DFT results

According to DFT-r2SCAN, Nb1 O4 Si1 [I41/amd, tetragonal] (300 K) has a lattice thermal conductivity κ_L of 21 W/mK, a lattice contribution to thermal conductivity in the isotopically pure limit of 21 W/mK, a lattice thermal conductivity of a polycrystal with 100 nm grains of 13 W/mK, a lattice component of thermal diffusivity of 8.3 mm²/s, an isochoric volumetric heat capacity of 2.57 MJ/(m³ K) and a heat-capacity-weighted anharmonic linewidth (% of frequency) of 1.1.
According to DFT-r2SCAN, Cr4 Cu1 Ge1 S8 [F-43m, cubic] (300 K) (remark: metallic, and in good metals electrons carry most of the heat; the lattice part leaves out scattering by electrons, so may be too high) has a lattice thermal conductivity κ_L of 7.8 W/mK, a lattice contribution to thermal conductivity in the isotopically pure limit of 7.9 W/mK, a lattice thermal conductivity of a polycrystal with 100 nm grains of 4.7 W/mK, a lattice component of thermal diffusivity of 3.8 mm²/s, an isochoric volumetric heat capacity of 2.06 MJ/(m³ K) and a heat-capacity-weighted anharmonic linewidth (% of frequency) of 0.90.
At the DFT-r2SCAN level, monoclinic strontium zinc tungstate (600 K) shows a κ_L along a of 1.8 W/mK, a phonon thermal conductivity along b of 1.7 W/mK and a lattice thermal conductivity κ_l in the c direction of 1.7 W/mK.
According to DFT-r2SCAN, BiO2 [C2/c] (at 300 K) has a κ_L along a of 5.2 W/mK, a phonon thermal conductivity along b of 4.2 W/mK and a lattice thermal conductivity κ_l in the c direction of 5.6 W/mK.
According to DFT-r2SCAN, As1 B2 P1 [I-42d, tetragonal] (600 K) has a lattice thermal conductivity κ_L of 100 W/mK, a lattice contribution to thermal conductivity in the isotopically pure limit of 100 W/mK, a lattice thermal conductivity of a polycrystal with 100 nm grains of 30 W/mK, a lattice component of thermal diffusivity of 36 mm²/s, an isochoric volumetric heat capacity of 2.87 MJ/(m³ K) and a heat-capacity-weighted anharmonic linewidth (% of frequency) of 0.32.
At the DFT-r2SCAN level, wurtzite-stannite Cu2HgSiSe4 (300 K) shows a κ_L along a of 1.3 W/mK, a phonon thermal conductivity along b of 1.1 W/mK and a lattice thermal conductivity κ_l in the c direction of 0.97 W/mK.
At the r²SCAN+U level, Co1 Fe1 Ni1 O4 [Imma, orthorhombic] (600 K) shows a lattice thermal conductivity κ_L of 17 W/mK, a lattice contribution to thermal conductivity in the isotopically pure limit of 17 W/mK, a lattice thermal conductivity of a polycrystal with 100 nm grains of 9.9 W/mK, a lattice component of thermal diffusivity of 4.3 mm²/s, an isochoric volumetric heat capacity of 3.87 MJ/(m³ K) and a heat-capacity-weighted anharmonic linewidth (% of frequency) of 1.4.
At the DFT-r2SCAN level, Pt1 Sb1 Si1 [Pbca, orthorhombic] (300 K) shows a lattice thermal conductivity κ_L of 15 W/mK, a lattice contribution to thermal conductivity in the isotopically pure limit of 16 W/mK, a lattice thermal conductivity of a polycrystal with 100 nm grains of 7.1 W/mK, a lattice component of thermal diffusivity of 8.0 mm²/s, an isochoric volumetric heat capacity of 1.94 MJ/(m³ K) and a heat-capacity-weighted anharmonic linewidth (% of frequency) of 0.49.
At the DFT-r2SCAN level, copper chromium disulfide [R3m, rhombohedral] (300 K) shows a lattice thermal conductivity κ_L of 2.7 W/mK, a lattice contribution to thermal conductivity in the isotopically pure limit of 2.7 W/mK, a lattice thermal conductivity of a polycrystal with 100 nm grains of 1.8 W/mK, a lattice component of thermal diffusivity of 1.2 mm²/s, an isochoric volumetric heat capacity of 2.28 MJ/(m³ K) and a heat-capacity-weighted anharmonic linewidth (% of frequency) of 6.0. In experiments on it, the thermal conductivity is 1.1 W/(m K) (polycrystal, 295 K, less the electrons' part, light flash diffusivity with Dulong-Petit heat capacity).
According to DFT-r2SCAN, CaNbO3 [Pnma] (at 300 K) has a κ_L along a of 5.6 W/mK, a phonon thermal conductivity along b of 5.8 W/mK and a lattice thermal conductivity κ_l in the c direction of 5.9 W/mK.
According to DFT-r2SCAN, ZnAlPSe [R3m] (at 300 K) has a lattice thermal conductivity κ_L of 25 W/mK, a lattice contribution to thermal conductivity in the isotopically pure limit of 26 W/mK, a lattice thermal conductivity of a polycrystal with 100 nm grains of 11 W/mK, a lattice component of thermal diffusivity of 14 mm²/s, an isochoric volumetric heat capacity of 1.71 MJ/(m³ K) and a heat-capacity-weighted anharmonic linewidth (% of frequency) of 0.76.
According to DFT-r2SCAN, Al2 Ga1 P3 [Cc, monoclinic] (600 K) has a κ_L along a of 17 W/mK, a phonon thermal conductivity along b of 16 W/mK and a lattice thermal conductivity κ_l in the c direction of 17 W/mK.
According to r²SCAN+U, K2 Mn1 O11 U3 [R-3c, rhombohedral] (600 K) has a lattice thermal conductivity κ_L of 1.4 W/mK, a lattice contribution to thermal conductivity in the isotopically pure limit of 1.4 W/mK, a lattice thermal conductivity of a polycrystal with 100 nm grains of 1.3 W/mK, a lattice component of thermal diffusivity of 0.52 mm²/s, an isochoric volumetric heat capacity of 2.67 MJ/(m³ K) and a heat-capacity-weighted anharmonic linewidth (% of frequency) of 7.0.
According to r²SCAN+U, Fe1 Mn1 O6 Si2 [C2/c, monoclinic] (300 K) has a lattice thermal conductivity κ_L of 4.6 W/mK, a lattice contribution to thermal conductivity in the isotopically pure limit of 4.6 W/mK, a lattice thermal conductivity of a polycrystal with 100 nm grains of 3.5 W/mK, a lattice component of thermal diffusivity of 1.9 mm²/s, an isochoric volumetric heat capacity of 2.45 MJ/(m³ K) and a heat-capacity-weighted anharmonic linewidth (% of frequency) of 2.3.
According to r²SCAN+rVV10, Al4 Ca1 Te7 [Pmn21, orthorhombic] (600 K) has a lattice thermal conductivity κ_L of 0.81 W/mK, a lattice contribution to thermal conductivity in the isotopically pure limit of 0.82 W/mK, a lattice thermal conductivity of a polycrystal with 100 nm grains of 0.65 W/mK, a lattice component of thermal diffusivity of 0.69 mm²/s, an isochoric volumetric heat capacity of 1.18 MJ/(m³ K) and a heat-capacity-weighted anharmonic linewidth (% of frequency) of 3.5.
According to DFT-r2SCAN, double perovskite La2MgGeO6 (600 K) has a lattice thermal conductivity κ_L of 1.8 W/mK, a lattice contribution to thermal conductivity in the isotopically pure limit of 1.8 W/mK, a lattice thermal conductivity of a polycrystal with 100 nm grains of 1.7 W/mK, a lattice component of thermal diffusivity of 0.54 mm²/s, an isochoric volumetric heat capacity of 3.30 MJ/(m³ K) and a heat-capacity-weighted anharmonic linewidth (% of frequency) of 6.7.